{"formula": "MoNbTiSi₆", "sg": "P2, #3", "case": "(001)-plane biaxial strain: +2.25%, cell clamped out of plane", "xc": "LAK", "density of states within about 0.2 eV of the Fermi level [states/eV per atom]": 0.296}
{"formula": "CuCoTi₂", "sg": "P4/mmm, #123", "case": "uniaxial [100] strain of +2%", "xc": "DFT-PBE", "density of states within about 0.2 eV of the Fermi level [states/eV per atom]": 1.179, "mean Fermi velocity [10⁵ m/s]": 2.611}
{"formula": "ordered Sn₀.₁₂₅Ge₀.₈₇₅", "sg": "P4̄3m, #215", "xc": "DFT-PBE", "density of states within about 0.2 eV of the Fermi level [states/eV per atom]": 0.048, "shear modulus (Hill average) [GPa]": 38.56, "Young's modulus (Hill average) [GPa]": 93.58, "elastic constant C11 [GPa]": 92.63, "elastic constant C12 [GPa]": 35.34, "elastic constant C44 [GPa]": 47.05}
{"formula": "Hf₂N", "sg": "P4₂/mnm, #136", "case": "ε_biax = +1.2% in the (110) plane", "xc": "DFT-PBEsol", "density of states within about 0.2 eV of the Fermi level [states/eV per atom]": 0.426, "energy relative to the unstrained cell [meV/atom]": 5.811, "mean in-plane stress, positive in tension [GPa]": 5.172}
{"formula": "NiPd", "sg": "R3̄m, #166", "case": "ε_biax = +2% in the (0001) plane", "xc": "DFT (LDA)", "density of states within about 0.2 eV of the Fermi level [states/eV per atom]": 1.622, "mean Fermi velocity [10⁵ m/s]": 2.864, "spin polarisation near the Fermi level [%]": -71.39, "largest spin moment on one atom [μB]": 0.765, "energy relative to the unstrained cell [meV/atom]": 11.37, "mean in-plane stress, positive in tension [GPa]": 7.261}
{"formula": "cubic perovskite RuSrO₃", "xc": "DFT-PBEsol", "density of states within about 0.2 eV of the Fermi level [states/eV per atom]": 0.594, "spin polarisation near the Fermi level [%]": 8.92, "largest spin moment on one atom [μB]": 0.729, "experimental value": "RuSrO3 (Pnma): ordered moment 1.4 μB (for Ru, neutron powder diffraction)"}
{"formula": "NbN", "sg": "P6₃mc, #186", "case": "at a pressure of 3 GPa", "xc": "DFT-PBE", "density of states within about 0.2 eV of the Fermi level [states/eV per atom]": 0.299, "mean Fermi velocity [10⁵ m/s]": 3.319}
{"formula": "Al₂Ni", "sg": "Immm, #71", "case": "+3.6% shear deformation between [010] and [001]", "xc": "PW91", "density of states within about 0.2 eV of the Fermi level [states/eV per atom]": 0.272, "mean Fermi velocity [10⁵ m/s]": 7.628}
{"formula": "bct Sn", "sg": "I4/mmm, #139", "case": "-3.6% strain along [100], no Poisson relaxation", "xc": "DFT (LDA)", "density of states within about 0.2 eV of the Fermi level [states/eV per atom]": 0.527, "mean Fermi velocity [10⁵ m/s]": 15.46}
{"formula": "CdGe₂SnO₅", "sg": "P3m1, #156", "xc": "LDA+U", "density of states within about 0.2 eV of the Fermi level [states/eV per atom]": 0.092}
{"formula": "HfMoSe5", "sg": "I4mm", "case": "at 3 GPa", "xc": "DFT-r2SCAN", "density of states within about 0.2 eV of the Fermi level [states/eV per atom]": 0.569}
{"formula": "α-MnTe", "sg": "P6₃/mmc, #194", "case": "uniaxial [0001] strain of -4.5%", "xc": "DFT-PBE", "remark": "doubtful", "density of states within about 0.2 eV of the Fermi level [states/eV per atom]": 0.243}
{"formula": "Pt₃CoGeSi₃", "sg": "Pm, #6", "xc": "DFT (LDA)", "density of states within about 0.2 eV of the Fermi level [states/eV per atom]": 0.280}
{"formula": "B2 ZrCu", "case": "ε_biax = +1% in the (111) plane", "xc": "DFT-r2SCAN", "remark": "doubtful: the average over energy may be far from the value at the Fermi level itself, and can even change the other way", "density of states within about 0.2 eV of the Fermi level [states/eV per atom]": 1.380}
{"formula": "body-centered cubic Mo", "case": "uniaxial [111] strain of -1.2%", "xc": "DFT-PBEsol", "density of states within about 0.2 eV of the Fermi level [states/eV per atom]": 0.614, "mean Fermi velocity [10⁵ m/s]": 8.024, "energy relative to the unstrained cell [meV/atom]": 2.422, "uniaxial stress, positive in tension [GPa]": -3.900}
{"formula": "Co₄Fe₃", "sg": "R3̄m, #166", "xc": "DFT (LDA)", "density of states within about 0.2 eV of the Fermi level [states/eV per atom]": 1.564}
{"formula": "Fe₂Co", "sg": "Fmmm, #69", "case": "(001)-plane biaxial strain: -3%, cell clamped out of plane", "xc": "DFT-r2SCAN", "density of states within about 0.2 eV of the Fermi level [states/eV per atom]": 0.413, "mean Fermi velocity [10⁵ m/s]": 5.461, "spin polarisation near the Fermi level [%]": -39.52, "largest spin moment on one atom [μB]": 2.652}
{"formula": "TaTi2NiSi4", "sg": "Pm", "xc": "DFT-PBE", "remark": "doubtful: the average over energy may be far from the value at the Fermi level itself, and can even change the other way", "density of states within about 0.2 eV of the Fermi level [states/eV per atom]": 0.512}
{"formula": "L12 PdFe₃", "sg": "Pm3̄m, #221", "xc": "DFT-PBEsol", "density of states within about 0.2 eV of the Fermi level [states/eV per atom]": 1.133, "mean Fermi velocity [10⁵ m/s]": 2.805, "spin polarisation near the Fermi level [%]": -74.03, "largest spin moment on one atom [μB]": 2.763}
{"formula": "L12 MgAg₃", "xc": "WC", "density of states within about 0.2 eV of the Fermi level [states/eV per atom]": 0.286}
{"formula": "Zr2TiSSe5", "sg": "Cm", "xc": "DFT (LDA)", "density of states within about 0.2 eV of the Fermi level [states/eV per atom]": 0.127}
{"formula": "In", "sg": "Im-3m", "xc": "optB88-vdW", "remark": "doubtful: the k-mesh, or the interpolation on it, may be too coarse", "density of states within about 0.2 eV of the Fermi level [states/eV per atom]": 0.471, "mean Fermi velocity [10⁵ m/s]": 14.11}
{"formula": "WHfCSi", "sg": "R3m, #160", "xc": "r2SCAN+rVV10", "density of states within about 0.2 eV of the Fermi level [states/eV per atom]": 0.252, "mean Fermi velocity [10⁵ m/s]": 3.686}
{"formula": "simple cubic Sb", "xc": "revPBE+D3", "remark": "doubtful", "density of states within about 0.2 eV of the Fermi level [states/eV per atom]": 0.505}
{"formula": "ordered Ta₀.₅Nb₀.₅P", "sg": "Pmm2, #25", "case": "uniaxial [010] strain of -1%", "xc": "DFT-PBE", "remark": "doubtful", "density of states within about 0.2 eV of the Fermi level [states/eV per atom]": 0.104}
{"formula": "NbZrO₄", "sg": "R3̄m, #166", "xc": "DFT-r2SCAN", "density of states within about 0.2 eV of the Fermi level [states/eV per atom]": 0.923}
{"formula": "LiCd₂Ge", "sg": "F4̄3m, #216", "case": "constrained to the Mg₂LiGe lattice", "xc": "DFT-r2SCAN", "density of states within about 0.2 eV of the Fermi level [states/eV per atom]": 0.342, "mean Fermi velocity [10⁵ m/s]": 10.04}
{"formula": "Pb₂W", "sg": "P6₂22, #180", "case": "ε_biax = -2% in the (0001) plane", "xc": "DFT-PBE", "density of states within about 0.2 eV of the Fermi level [states/eV per atom]": 0.479}
{"formula": "MoTa", "sg": "Cmmm, #65", "case": "ε_biax = +1.5% in the (100) plane", "xc": "DFT-r2SCAN", "density of states within about 0.2 eV of the Fermi level [states/eV per atom]": 0.726, "mean Fermi velocity [10⁵ m/s]": 6.525}
{"formula": "rock-salt HfN", "sg": "Fm-3m", "case": "+2.4% biaxial strain in the (001) plane, other dimensions held", "xc": "WC", "density of states within about 0.2 eV of the Fermi level [states/eV per atom]": 0.312, "mean Fermi velocity [10⁵ m/s]": 10.57}
{"formula": "LiOsCa2O6", "sg": "Fm-3m", "xc": "DFT-PBEsol", "density of states within about 0.2 eV of the Fermi level [states/eV per atom]": 0.398}
{"formula": "Nb₂Ta₂AsP₃", "sg": "Cm, #8", "case": "ε_biax = +1.2% in the (010) plane", "xc": "DFT-PBEsol", "remark": "doubtful", "density of states within about 0.2 eV of the Fermi level [states/eV per atom]": 0.137}